DFT results

NaO₆TaW (No. 146) | r²SCAN | volume: 14.3 Å³/atom
VW2CrB6 (Amm2) | r²SCAN | largest atomic moment: 1.99 μB | magnetisation: 0.00 T | size of the spin polarisation at Fermi level: 0.0 % | lead of parallel spins over the best other order: -7 meV per magnetic atom
As₄Os₃Te₂ (No. 14) | HSE06 | calculated band gap: 1.81 eV
P₂S₄Se₂Sn (No. 1) | r²SCAN | electronic permittivity by r2SCAN: 7.44
As₂BaIn₂ (No. 10) | r2SCAN+rVV10 | density: 5.81 g/cm³ | energy above competing phases: -17 meV/atom | cohesive energy: 3.54 eV/atom
Er₂HPdRh (No. 123) | r²SCAN | volume: 16.6 Å³/atom
Ag₃VO₄ (silver orthovanadate) (No. 121) | HSE06 | calculated least direct gap: 2.32 eV
BaNiO₅Y₂ (No. 71) | PBE | formation energy: -2.70 eV/atom
KC₈ (potassium graphite) (No. 70) | r2SCAN+rVV10 | shear modulus: 80 GPa | Young's modulus: 194 GPa
rhombohedral CsGeCl3 (R3m) | HSE06 | calculated band gap: 2.81 eV
O₂SSb₂ (No. 59) | r2SCAN+D4 | formation energy: -0.97 eV/atom
O₈Ta₂W (No. 51) | r2SCANh | calculated least direct gap: 3.37 eV | calculated band gap with spin-orbit coupling: 2.68 eV | density: 7.86 g/cm³ | energy above competing phases: 10 meV/atom
PbNiO₃ (lead nickelate) (No. 161) | r²SCAN | density: 8.92 g/cm³ | energy above competing phases: 11 meV/atom | cohesive energy: 4.28 eV/atom | states at Fermi level: 0.08 per eV per atom
B₆Co₂₁W₂ (No. 225) | r²SCAN | volume: 9.7 Å³/atom [experimental value: volume 9.97 Å³/atom (diffraction)]
B₃Mo₂W (No. 63) | PBE | calculated band gap: 0.00 eV
AuKS (No. 63) | r2SCAN+rVV10 | volume: 26.3 Å³/atom [experimental value: volume 26.89 Å³/atom (diffraction)]
HgInPd₂ (No. 225) | r²SCAN | bulk modulus: 134 GPa
Br₃GeNa (No. 9) | r2SCAN+rVV10 | volume: 28.2 Å³/atom
LuAlO₃ (LuAP) (No. 206) | r²SCAN | calculated band gap: 5.00 eV
FeI₂Li₃Se₂ (No. 115), compare: mixture | BEEF-vdW against the same mixture | energy in BEEF-vdW above the mixture of its competing phases: 16 meV per atom
Dy₂S₃Sc (No. 139) | r²SCAN | formation energy: -2.19 eV/atom
Ba₂LaNbO₆ (No. 12) | r²SCAN | volume: 16.2 Å³/atom [experimental value: volume 16.10 Å³/atom (diffraction)]
F₈PbSn (No. 65) | r²SCAN | magnetic moment: 0.00 μB/atom
CsSbSr (No. 129) | r2SCAN+rVV10 | density: 4.02 g/cm³ | cohesive energy: 2.84 eV/atom
LaNi₁₀Sr (No. 191) | r²SCAN | formation energy: -0.11 eV/atom
BiK₅O₅ (No. 12) | HSE06 | calculated least direct gap: 2.39 eV
CrGd₃O₆ (No. 148) | r2SCAN+U | volume: 14.0 Å³/atom
DyIrSn (No. 189) | r²SCAN | density: 12.53 g/cm³ | energy above competing phases: -100 meV/atom | states at Fermi level: 0.63 per eV per atom
BNi₃Sn (No. 221) | r²SCAN | formation energy: -0.14 eV/atom
1T-titanium ditelluride (No. 164) | rev-vdW-DF2 | magnetic moment: 0.00 μB/atom
K2CuSbSe4 (C222) | r2SCAN+rVV10 | magnetic moment: 0.00 μB/atom
Nb₅Si₃ (pentaniobium trisilicide) (No. 140) | the RPA on formation and cohesion (on PBEsol's orbitals) | formation energy by the RPA: -0.67 eV per atom [experimental value: formation enthalpy -451.87 kJ/mol (298 K)]